Calculated properties

According to r2SCAN, SmAuGe (P63mc) (remark: 4f levels left out) has a calculated band-gap energy of 0.0 eV.

According to r2SCAN, Sm2O2Te (I4/mmm) has a G of 41 GPa and a Young's modulus of 105 GPa.

According to r2SCAN, RbTl3(IO3)6 (P-1) has a depth of the hole polaron level of 1.89 eV and a hole self-trapping energy of 0.747 eV.

According to the study of doping limits (r²SCAN, against HSE06's band edges), ZnHfN2 (P3m1) has an n-type doping limit below the CBM of 1.11 eV, a lowest Fermi level attainable by p-type doping, referenced to the VBM of 1.19 eV and a minimum of the electron and hole doping limits of 1.11 eV.

According to r2SCAN, La6MoO12 (R-3) has a density of 6.13 g/cc, a decomposition energy (negative if stable) of 8 meV/atom and a cohesive energy (E_coh) of 6.77 eV/atom.

According to r2SCAN, Fe6Ga2Al (P-3m1) has an average vacancy-set energy of 0.12 eV.

At the r2SCAN level, MgBC (P-6m2) (no spin) shows a volume of 9 A^3/atom.

At the r²SCAN, for its lowest face level, Sc3Mg3Pd2 (P4/mmm) shows a surface energy γ of 0.82 J m⁻² and a work function Φ of 3.13 eV.

At the r2SCAN level, CaFeO2 (P-421m) shows a volume of 12 A^3/atom. Measurements on CaFeO2 (P4/mmm) find a volume of 12.69 Å³/atom (diffraction).

According to r²SCAN+rVV10, a neutral Se vacancy in K3NaSn3Se8 (P4/nbm) has a vacancy-induced change in total magnetic moment of 0.00 μB.

At the r2SCAN level, Ni2SiO4 (Fd-3m) shows a G of 107 GPa and a Young's modulus of 277 GPa. In experiments on Ni2SiO4 (Fd-3m), the shear modulus is 106 GPa (spinel, single crystal, 298 K).

According to r2SCAN, a Mg8Tl(110) slab (C2/m) has a specific surface energy of 0.7 J m⁻².

According to r2SCAN, HfZr5N5 (C2/m) has a calculated band-gap energy of 0.0 eV.

At the r2SCAN level, a CrB-type ZrPd(010) slab shows a workfunction of 3.8 eV.

At the r²SCAN+U level, a Zn2Fe3CrO8(01-12) slab (R-3m) shows a ΔE_ads(H2O) at a metal/metalloid cation site of -1.34 eV, a ΔE_ads(CO) at a metal/metalloid cation site of -0.64 eV and a cation-site adsorption energy of CO relative to that of H2O of 0.69 eV.

At the r2SCAN level, the (21-30) surface of CoCN2 (P63/mmc) shows a specific surface energy of 0.6 J m⁻².

At the band alignment in G0W0 (on r²SCAN's bands) level, the (100) surface of LiAlO2 (P41212) shows an ionization energy (G0W0) of 9.05 eV and a depth of the G0W0 conduction band minimum below the vacuum level at the most stable surface of 0.76 eV.

According to r²SCAN+U, Sr12ZnCo5Si12O42 (P1) has a volume of 14 A^3/atom.

At the r2SCAN level, TaMo4 (I4/m) shows a volume of 16 A^3/atom.

At the r2SCAN level, a (311) slab of silver sesquioxide (Ag2O3) (Fdd2) (remark: may be polar) shows a specific surface energy of 0.9 J m⁻².

At the r2SCAN level, a GaOF(100) slab (P41212) shows a specific surface energy of 0.9 J m⁻².

At the r2SCAN level, famatinite-type InGa3P4 (I-42m) shows a volume of 22 A^3/atom.

According to r²SCAN+rVV10, against HSE06's band edges, interstitial Fe in BiSbTe3 (R3m) has a donor ionization energy of 0.03 eV and a depth ΔE of the deepest defect level from the closer of Ec and Ev of 0.27 eV.

At the r2SCAN level, PrAg3Te3 (R-3) shows a G of 13 GPa and a Young's modulus of 35 GPa.

At the r2SCAN level, SrZr27Ti26C54 (P-1) shows a volume of 12 A^3/atom.

According to r2SCAN, a HfPd5Si(112) slab (P4/mmm) (remark: on (112), O next to Hf, H to Pd) has a r2SCAN final-state (FS) energy of H2O split into neighbouring adsorbates of -2.17 eV.

According to r2SCAN, Li4Fe3Ti3Nb2O16 (P1) has a G of 61 GPa and a Young's modulus of 156 GPa.

At the r2SCAN level, the (112) surface of Y2Co2Al (Immm) shows a workfunction of 3.5 eV.

At the r2SCAN level, a scheelite-type yttrium vanadate(211) slab shows a specific surface energy of 1.0 J m⁻².

At the HSE06 level, Zn2Zr3O8 (P63mc) shows a calculated band-gap energy of 5.0 eV.

At the r²SCANh level, Ca3SbN (Pm-3m) shows a formation energy per atom of -1.3 eV/atom.

According to r2SCAN, a BaPd2Zn3(11-21) slab (P6/mmm) has a ΔE_ads of undissociated H2S at the r²SCAN level of -0.55 eV.